Calculated properties

crystal	symmetry	system	theory	remark	volume [Å³/atom]	experimental value
Ag1 Ga3 Sr1	Fmm2	-	SOGGA	-	20.6	-
Cd2 S4 Se3 Zn5	R3m	-	DFT (PBEsol)	-	22.0	-
Fr1 Rb1 S2 Se2	C2/m	-	r2SCAN meta-GGA	doubtful: it relaxed to a cell whose proportions differ from the given one's by over 8%	33.7	-
Cu1 Rh1 Sc1 Zr1	F-43m	ε_biax = +1.5% in the (001) plane	PET-OMAD-S (machine-learned potential)	-	16.9	-
Mo3 Nb4 Ta2 W3	Cm	-	HSE06 hybrid DFT	-	16.6	-
As1 Ga1	P4_2/mnm	-	r2SCAN meta-GGA	-	24.0	As1 Ga1 (F-43m): volume = 22.59 Å³/atom (diffraction)
Cd1 Cu6 In1	P-6m2	-	HSE06 hybrid DFT	-	14.2	-
Ru2 Si1 Zr1	Fm-3m	under uniaxial strain of -2% in the [001] direction	BLYP	-	15.6	-
Ga5 Rh1 Zr3	P-62m	-	PET-OMat-S (machine-learned potential)	-	17.6	-
γ'-MoC	-	8 GPa	SCAN+rVV10	-	10.1	-
schiavinatoite (BNbO4)	-	-	r2SCAN meta-GGA	-	8.9	volume = 8.81 Å³/atom (diffraction)
Al1 Cl6 Y1	C2	-	r2SCAN+D3(BJ)-ATM+SOC	-	26.3	-
Ag4 Al1 Sc1	F-43m	-	HSE06 hybrid DFT	-	18.8	-
Mo1 S6 V2	R-3	-	r2SCAN+rVV10	-	17.4	-
Ag2 Ga2 Mg1 Sr1	P-3m1	-	PET-OMAD-S (machine-learned potential)	-	21.3	-
Ge9 Si1 Sn2	P3m1	-	r2SCAN meta-GGA	-	24.6	-
N4 Nb1 Ru1 Ti2	P3m1	-	SOGGA	-	9.8	-
Te1 V2	P4/nmm	-	rVV10	-	18.8	-
Au1 C2 S1 Ta4	P-6m2	-	r2SCAN meta-GGA	-	14.2	-
CdSn2Se2Te	P3m1	-	DFT (PBEsol)	-	26.5	-
S5 Se1 Sn3	P31m	ε_biax = +0.75% in the (0001) plane	PET-OMAD-S+D3(BJ) (machine-learned potential)	-	21.6	-
Co4 Fe3 Ge2	P-3m1	-	PET-OMat-S (machine-learned potential)	-	11.7	-
TiZrSn2As2	P4mm	-	r2SCAN+D3(BJ)-ATM	-	20.6	-
Al3 Ca3 Ni1 Si2	P-62m	-	OFR2	-	19.2	-